Simulation summary

Compound; Space group; System; experiment; Theory; Remark; Highest Γ-point phonon frequency [cm-1]
InGaZnO4; R3m; +2% uniaxial strain along [0001]; -; r²SCAN; without LO-TO splitting; 629
BeKP; P-6m2, #187; -; -; HSE06; without LO-TO splitting; 620
AlYZn2; R-3m, #166; -; -; PBEsol; without LO-TO splitting; 315
Al2MgS4; R-3m, #166; -; -; rVV10; without LO-TO splitting; 567
Li2NbO6Ta; Amm2, #38; -; -; AM05; without LO-TO splitting; 878
CaInZn2; P4/mmm, #123; at the lattice parameters of CaAu2In; -; PET-OMAD-S (machine-learned potential); without LO-TO splitting; 207
Al2As3Ga2P; Fmm2, #42; -0.75% (001) biaxial strain; -; r²SCAN; without LO-TO splitting; 420
Hf6NiGe2; P-62m; +0.5% uniaxial strain along [0001]; -; PET-OMAD-S (machine-learned potential); without LO-TO splitting; 226
AgHfSn; P63mc, #186; -; -; PBEsol; without LO-TO splitting; 192
Bi2O6Sr; P-31m, #162; +1.5% (10-10) biaxial strain; -; PET-MAD-S 1.6 (machine-learned potential); without LO-TO splitting; 567
BiITe; C2/m, #12; -; BiITe (trigonal layered ambient-pressure phase, P3m1): highest zone-centre phonon 150 cm⁻¹ (single crystal, polarised Raman spectroscopy); rVV10; without LO-TO splitting; 139
TeZr; P63mc, #186; -; -; PBEsol; without LO-TO splitting; 256